Computed values

Nb2Ta5 (R-3m) (lattice parameters set to Nb2W5 values) was studied in AM05, where its density of states within about 0.2 eV of the Fermi level equals 1.230 states/eV per atom.
Within MACE-MPA-0 (machine-learned potential), ZnNi5 (P-62m) is found to have a shear modulus (Hill average) of 68.17 GPa, a Young's modulus (Hill average) of 180.8 GPa, an elastic constant C11 of 271.6 GPa, an elastic constant C12 of 141.5 GPa, an elastic constant C13 of 102.8 GPa and an elastic constant C33 of 321.2 GPa.
Co2LiSi (Fm-3m) was studied in BEEF-vdW, where its density of states within about 0.2 eV of the Fermi level equals 0.525 states/eV per atom, its mean Fermi velocity equals 4.139 10⁵ m/s, its shear modulus (Hill average) equals 117.2 GPa, its Young's modulus (Hill average) equals 286.9 GPa, its elastic constant C11 equals 309.7 GPa and its elastic constant C12 equals 104.6 GPa.
Within MACE-MPA-0 (machine-learned potential), InBi (P4/nmm) (uniaxially strained by -1% along [110]) (remark: doubtful: it relaxed to a cell whose proportions differ from the given one's by over 8%) is found to have a volume of 32 Å³/atom. Measurements on unstrained InBi (P4/nmm) find a volume of 29.88 Å³/atom (diffraction).
Within SCAN+rVV10, Ta3Zr2Fe2 (C2/m) (-1.2% biaxial strain in the (001) plane) is found to have a theoretical band gap of 0.0 eV.
Within DFT-LDA, TiRh7 (Fm-3m) (remark: doubtful: the k-mesh, or the interpolation on it, may be too coarse) is found to have a density of states within about 0.2 eV of the Fermi level of 0.879 states/eV per atom.
ordered Ba2AlGeAs0.5P0.5 (Pm) was studied in DFT-LDA (remark: doubtful: the gap is so narrow that the bands may be crossed or inverted), where its theoretical band gap equals 0.0 eV.
Within DFT-LDA, Fe9Co2Ni (P4/mmm) (remark: doubtful: it includes the strain energy of another functional's geometry) is found to have a formation energy of 0.1 eV/atom.
Within PET-OMat-S (machine-learned potential), Hf2Ir2Co2InSn (P-4m2) (remark: without LO-TO splitting) is found to have a highest zone-center phonon of 188 cm-1.
Within DFT (PBEsol), ordered Zr0.5Ti0.5Ir2Cu (P4/mmm) (external pressure of 8 GPa) is found to have a theoretical band gap of 0.0 eV.
Fe5CoNi4 (Cmmm) was studied in PBEsol+DMFT, where its largest lasting moment of a d shell in the paramagnet equals 2.057 μB and its largest instantaneous moment of a d shell equals 2.485 μB.
Within PBEsol+DMFT, FeCoPd6 (P4/mmm) (-0.75% (001) biaxial strain) is found to have a largest lasting moment of a d shell in the paramagnet of 3.005 μB and a largest instantaneous moment of a d shell of 3.117 μB.
Within r2SCAN meta-GGA, Hf4NbC4 (I4/m) is found to have a formation energy of -1.0 eV/atom.
PdSBr (C2/m) (-1.5% (001) biaxial strain) was studied in HSE12, where its theoretical band gap equals 1.7 eV.
Within DFT (PBEsol), Pd3Hf (Pm-3m) is found to have a density of states within about 0.2 eV of the Fermi level of 0.236 states/eV per atom, a mean Fermi velocity of 3.095 10⁵ m/s, a shear modulus (Hill average) of 97.83 GPa, a Young's modulus (Hill average) of 253.5 GPa, an elastic constant C11 of 310.1 GPa and an elastic constant C12 of 155.0 GPa.
Within MACE-MPA-0 (machine-learned potential), LuOH (R-3m) is found to have an elastic constant C44 of 70.64 GPa, a Poisson's ratio (Hill average) of 0.258, a longitudinal speed of sound in a polycrystal of 4.645 km/s, a transverse speed of sound in a polycrystal of 2.652 km/s and an elastic Debye temperature of 389.4 K.
C22F14 (P21/c) (-3% biaxial strain in the (010) plane, other dimensions held) was studied in r2SCAN+D3(BJ), where its electron effective mass equals 1.65 m_e.
FeIr3 (Pm-3m) (uniaxially strained by +0.8% along [001]) was studied in BEEF-vdW, where its density of states within about 0.4 eV of the Fermi level equals 1.120 states/eV per atom, its largest spin moment on one atom equals 2.715 μB, its energy relative to the unstrained cell equals 0.804 meV/atom and its uniaxial stress, positive in tension equals 2.323 GPa.
Within PET-MAD-S 1.6 (machine-learned potential), Mg3Y3RhAgZn (P-6) is found to have a bulk modulus of 59 GPa.
Within DFT (PBEsol), NiAu5Ag2 (I4/mmm) is found to have a density of states within about 0.2 eV of the Fermi level of 0.417 states/eV per atom, a shear modulus (Hill average) of 34.20 GPa, a Young's modulus (Hill average) of 95.91 GPa, an elastic constant C11 of 188.2 GPa, an elastic constant C12 of 150.3 GPa and an elastic constant C13 of 150.0 GPa.
Within r2SCAN meta-GGA, L12 VPd3 (uniaxially strained by +4.5% along [001], zero transverse strain) (remark: doubtful: the cells may be in different spin or electronic states, so their differences needn't come from the stated change) is found to have a density of states within about 0.2 eV of the Fermi level of 1.129 states/eV per atom, a mean Fermi velocity of 2.427 10⁵ m/s, a spin polarisation near the Fermi level of 73.21 %, a largest spin moment on one atom of 1.754 μB, an energy relative to the unstrained cell of 18.76 meV/atom and a uniaxial stress, positive in tension of 9.693 GPa.
BaCo3Ni2 (P6/mmm) was studied in DFT (PBEsol), where its elastic constant C13 equals 98.98 GPa, its elastic constant C33 equals 221.0 GPa, its elastic constant C44 equals 48.17 GPa, its largest spin moment on one atom equals 1.627 μB, its Poisson's ratio (Hill average) equals 0.376 and its longitudinal speed of sound in a polycrystal equals 4.516 km/s.
ZrPt4Se8Te2 (P3m1) was studied in optPBE-vdW, where its formation energy equals -0.5 eV/atom.
Mo2Ru3 (P3m1) (external pressure of 4 GPa) was studied in r2SCAN meta-GGA, where its lattice constant a equals 2.733 Å, its lattice constant c equals 22.00 Å, its density equals 11.55 g/cm³, its mean distance to the nearest neighbour equals 2.673 Å, its shortest distance from Ru to its first shell of neighbours equals 2.639 Å and its longest distance from Ru to its first shell of neighbours equals 2.733 Å.
TiAu4 (I4/m) (-2% (001) biaxial strain) was studied in r2SCAN+rVV10+SOC, where its energy relative to the unstrained cell equals 3.978 meV/atom and its mean in-plane stress, positive in tension equals -2.112 GPa.
ordered Sn0.25Ge0.5Si0.25Se2 (P-4) (+1% (100) biaxial strain) was studied in HSE12, where its theoretical band gap equals 3.0 eV.
NiPbH6 (R-3m) was studied in DFT (PBEsol), where its theoretical band gap equals 2.1 eV.
Within SevenNet-0 (machine-learned potential), HfIrAg (Cmcm) (remark: doubtful: it relaxed to a cell whose proportions differ from the given one's by over 8%; without LO-TO splitting) is found to have a highest zone-center phonon of 159 cm-1.
Within SOGGA11, HfTa2W8 (C2/m) is found to have a theoretical band gap of 0.0 eV.
CuNbO3 (C2/m) was studied in DFT (PBEsol), where its theoretical smallest direct gap equals 1.158 eV. Experimentally, it has a smallest direct gap of 2.09 eV (powder, diffuse reflectance).
Pb5SnS3Te3 (P3m1) was studied in r2SCAN meta-GGA, where its hole mass (harmonic mean over directions) equals 0.170 m_e and its median energy of the optical transitions equals 2.478 eV.
Within r2SCAN meta-GGA, MgZn3Hg2Te6 (C2) (+0.8% (001) biaxial strain) is found to have a theoretical band gap of 1.0 eV.